Computed values

## Cu4Pd3Ni (space group Im-3m, #229)
DFT-r2SCAN results
maximum on-site magnetic moment: 0.80 μB
absolute spin polarisation at the Fermi level: 0.0 %

## CoF2 (space group P-3m1)
r²SCAN+U results
maximum on-site magnetic moment: 2.66 μB
magnetisation μ_0M: 0.50 T
min(E_non-FM) − E_FM: -12 meV per magnetic atom
expt.: CoF2 (P42/mnm): ordered moment = 2.57 μB (for Co, at a low temperature)

## SnFe3 (space group Fm-3m, #225)
DFT-PBE results
maximum on-site magnetic moment: 2.62 μB
magnetisation μ_0M: 1.39 T
absolute spin polarisation at the Fermi level: 41 %
min(E_non-FM) − E_FM: 89 meV per magnetic atom
expt.: SnFe3 (P63/mmc): ordered moment = 2.27 μB (single crystal, for Fe, 2 K, SQUID saturation magnetisation per Fe), saturation magnetisation = 1.48 T (300 K)

## FeBaO4 (space group I41/a, #88)
DFT-r2SCAN results
maximum on-site magnetic moment: 1.28 μB
magnetisation μ_0M: 0.00 T
min(E_non-FM) − E_FM: -7 meV per magnetic atom

## MnAgLiBr4 (space group P2/m, #10)
r²SCAN+U+rVV10 results
maximum on-site magnetic moment: 4.57 μB
magnetisation μ_0M: 0.00 T
min(E_non-FM) − E_FM: -1 meV per magnetic atom

## RuO2 (space group P42/mnm, #136)
DFT-r2SCAN results
maximum on-site magnetic moment: 0.75 μB
magnetisation μ_0M: 0.00 T
absolute spin polarisation at the Fermi level: 0.0 %
min(E_non-FM) − E_FM: -31 meV per magnetic atom

## Ca4CoO5 (space group P3m1)
DFT-r2SCAN results
maximum on-site magnetic moment: 2.20 μB
magnetisation μ_0M: 0.00 T
min(E_non-FM) − E_FM: -89.8 meV per magnetic atom

## Sc3Fe5O12 (space group P1, #1)
DFT-r2SCAN results
maximum on-site magnetic moment: 3.88 μB
magnetisation μ_0M: 0.82 T
min(E_non-FM) − E_FM: -157 meV per magnetic atom

## GaEuO2Cl (space group C2/m, #12)
DFT-r2SCAN results
remark: the magnetic order is undecided
maximum on-site magnetic moment: 6.69 μB
magnetisation μ_0M: 0.94 T
min(E_non-FM) − E_FM: 1 meV per magnetic atom

## ScMnBe4 (space group F-43m)
DFT-r2SCAN results
maximum on-site magnetic moment: 2.96 μB
magnetisation μ_0M: 0.36 T
absolute spin polarisation at the Fermi level: 96 %
min(E_non-FM) − E_FM: 63 meV per magnetic atom

## Li3MoO4(O2) (space group Cmc21)
DFT-r2SCAN results
maximum on-site magnetic moment: 0.36 μB
magnetisation μ_0M: 0.00 T
min(E_non-FM) − E_FM: -1 meV per magnetic atom

## RuMn3C (space group P-4m2, #115)
DFT-r2SCAN results
maximum on-site magnetic moment: 2.80 μB
magnetisation μ_0M: 0.00 T
absolute spin polarisation at the Fermi level: 0.0 %
min(E_non-FM) − E_FM: -191 meV per magnetic atom